formula  symmetry  case  experimental value  method  result
Y2TeS  R3m  -  -  a learned potential, quasi-harmonic to first order, on a structure that the potential relaxed and DFT didn't  linear thermal expansion coefficient α_c at room temperature calculated with a machine learning interatomic potential 9.9 10⁻⁶/K
Cd2ZnTe2Se (3 1 0) surface  Cmc21  -  -  r2SCAN+rVV10  γ_surf 0.37 J/m^2
Cu3NiCr8S16  R3m  -  -  DFT (r2SCAN)  atomic volume 17.0 Å³ per atom
Pb2ScSbO6  Imm2  -  -  DFT (r2SCAN)  atomic volume 13.6 Å³ per atom
B4C  Cm  -  B4C (icosahedral, R-3m): band gap = 2.0 eV  hybrid DFT (HSE06)  calculated lowest direct bandgap 4.14 eV
La3PN5  I4/mcm  -  -  r2SCAN+rVV10  bulk modulus B_0 139 GPa
TaB  Cmcm  (010) surface  TaB (Cmcm): work function = 2.89 eV  DFT (r2SCAN)  work function φ 4.82 eV
CaCu4Sn  F-43m  -  -  DFT (r2SCAN)  G-modulus 51 GPa; Young's modulus (Y) 131 GPa
CdSiSb2  I-42d  (101) surface  -  r2SCAN+rVV10  γ_surf 0.65 J/m^2
Pd5HgSe  P4/mmm  -  -  DFT (r2SCAN)  formation energy from the elements -0.23 eV/atom
RbGe3As3  Pnma  -  -  HSE06, with r2SCAN's spin-orbit correction  calculated bandgap of the PV cell absorber 1.47 eV
Rb2TeSe4  C2/m  -  -  r2SCAN+rVV10  formation energy from the elements -0.75 eV/atom
MnP-type FeP  Pnma  -  -  DFT (r2SCAN)  calculated band gap 0.00 eV
Al2V2O7  C2/c  -  -  r2SCAN+U  formation energy from the elements -2.81 eV/atom
NiAs-type TiS  -  -  -  DFT (LDA)  G-modulus 106 GPa; Young's modulus (Y) 262 GPa
hexagonal Y(OH)3  P63/m  -  volume = 8.59 Å³/atom (diffraction)  the RPA on the volume (on r2SCAN's orbitals)  RPA equilibrium volume 8.56 Å³ per atom